Calculated properties

compound  symmetry  case  functional  remark  result  measured
orthorhombic Cd1 Mg2 S3  Fdd2, no. 43  -  DFT-r2SCAN  -  electronic part of the relative permittivity (εel) 4.25  -
tetragonal Al4 Sc1 V2 (112) surface  I4/mmm, no. 139  -  DFT-PBEsol  -  γ_surf 2.0 J m⁻²  -
orthorhombic Ba1 Te4 Y2  Pnma, no. 62  gap: HSE06, wavelength: 750, thickness: 500  DFT-r2SCAN  -  theoretical Kane energy EP of the lowest direct interband transition 0.00 eV  -
CuInTeS  I212121  -  TASK  -  theoretical Eg^dir − Eg (TASK) 0.00 eV  -
trigonal Li1 Se2 Tl1 Zn1  P3m1, no. 156  -  DFT-r2SCAN  -  mean atomic volume 24 Å³/atom  -
cubic Ni1 O1  Fm-3m, no. 225  -  r2SCAN+U  -  D_calc 6.78 g/cm^3; formation energy with respect to competing phases -93 meV atom⁻¹  density = 6.8 g/cm³ (theoretical density)
Sr2InGe  P21/m  -  DFT-r2SCAN  -  58.4 nm reflectivity calculated with time-dependent DFT 0.70 %; 30.4 nm reflectivity calculated with time-dependent DFT 0.52 %; absorption length at 58.4 nm (TDDFT) 27.4 nm; absorption length at 30.4 nm (TDDFT) 28.6 nm  -
Y2AuTe  Cmcm  -  DFT-r2SCAN  -  shear modulus 33 GPa; Young's modulus E 85 GPa  -
AgCd2GaSe4  Cm  -  r2SCAN+rVV10  -  phonon thermal conductivity κph in the direction where it is highest, from the Boltzmann equation with r2SCAN at 300 K 1.03 W m-1 K-1  -
β-CrPO4  Cmcm, no. 63  -  r2SCAN+U  -  maximum local magnetic moment 2.41 μB; saturation magnetization 0.00 T; magnetic energy difference ΔE = E_other − EFM (lowest-energy other order) -8 meV per magnetic atom  ordered moment = 2.55 μB (for Cr, give or take 0.1, at 5 K, by neutron diffraction, on a powder)
δ-MoN  P63mc, no. 186  -  r2SCAN, for the best-conducting or the mean polarisation  above a zero of ε1 at 2.11 eV that is too damped to count  lowest plasmon excitation energy (polarization-averaged or polarized along the best-conducting direction) 13.47 eV  -
rhombohedral Al1 B2 Bi1 O6  R-3, no. 148  -  derived from a symmetry test for piezoelectricity  -  figure of merit for sensing in a substrate-clamped film 0.0 GV/m  -
tetragonal O6 Ru1 Sb2  P42/mnm, no. 136  -  DFT-r2SCAN  -  shear modulus 86 GPa; Young's modulus E 225 GPa  -
PbZn2SnN4  Pmn21  -  DFT-HSE06  -  κL along a at 300 K (HSE06, BTE) 34.83 W m-1 K-1; lattice contribution to the thermal conductivity along b at 300 K (Boltzmann transport, HSE06 hybrid functional) 27.29 W m-1 K-1; HSE06 κph(300 K) along the crystallographic c axis from the Peierls–Boltzmann equation 31.67 W m-1 K-1; phonon MFP at 50% of cumulative κL at 300 K from the HSE06 Boltzmann transport equation 313.1 nm; isotropic average of κl at 300 K in the absence of isotopic disorder (HSE06 Boltzmann transport calculation) 33.77 W m-1 K-1; 4ph share of the total scattering rate of heat-carrying phonons at 300 K (HSE06 phonon BTE) 4.3 %  -
cubic spinel CoFe2O4  -  -  r2SCAN+U  -  magnetic moment per atom 1.0 μB/atom  saturation moment per atom = 0.529 μB (inverse spinel, extrapolated to 0 K)
orthorhombic Ag1 Li3 S2  Ibam, no. 72  -  r2SCAN+rVV10  -  heat of formation -1.1 eV per atom  -
pyrochlore Sc2Ge2O7  -  -  DFT-r2SCAN  -  electron density-of-states effective mass 7.07 m_e; m*_DOS,h 10.67 m_e; minimum energy separation to the next conduction band for states near the CBM 0.00 eV; m*e along the lightest axis 2.39 m_e; largest principal value of the conduction-band effective mass tensor 2.39 m_e; splitting between the spin-up and spin-down conduction band minima 0.00 eV  -
orthorhombic Cs2 Mg3 Te4  Ibam, no. 72  temperature: 300  Boltzmann equation in the hybrid HSE06  -  mean phonon thermal conductivity at 300 K from Boltzmann transport with the HSE06 hybrid functional 0.51 W m-1 K-1; κL along the lowest-κ direction at 300 K (HSE06, BTE) 0.34 W m-1 K-1; max-to-min anisotropy ratio of the phonon thermal conductivity at 300 K from HSE06 BTE calculations 1.87; mean frequency-normalised phonon linewidth at 300 K from HSE06 Boltzmann transport 3.13 %; ratio of coherences' conductivity κC to total lattice thermal conductivity at 300 K (Boltzmann equation, HSE06) 20.11 %  -
orthorhombic K2 Pd3 S4  Fddd, no. 70  -  DFT-r2SCAN  -  ε∞ (r2SCAN) 6.52  -
monoclinic As1 Cd3 Cl1 I2  Pm, no. 6  -  DFT-HSE06  -  assured p-type complexity factor at the HSE06 level 2.4; assured hole DOS mass mdh calculated with the HSE06 hybrid functional 0.84 m_e; electron complexity factor (HSE06) 1; HSE06 electron effective mass along the lightest direction 0.16 m_e; maximum eigenvalue of the electron effective mass tensor at the HSE06 level 0.22 m_e; HSE06 minimum direct CB1–CB2 splitting near the CBM 1.01 eV  -
GdRhTe  Pnma  -  DFT-HSE06  -  theoretical band gap Eg 0.0 eV  -
rhombohedral As2 Li8 Te1  R-3m, no. 166  -  DFT-HSE06  -  theoretical band gap Eg 2.0 eV  -
orthorhombic C4 Ru1 Sc3 (100) surface  Immm, no. 71  -  DFT-r2SCAN  -  γ_surf 2.3 J m⁻²  -
orthorhombic Ge1 Mg1 Ni1  Pnma, no. 62  -  DFT-r2SCAN  -  photon-energy span of the hyperbolic band 0.00 eV; metric chroma (C*) 11; lightness index L* 77; a* (+ red, − green) 3; b* 10; minimum plasma energy over polarizations 3.52 eV  -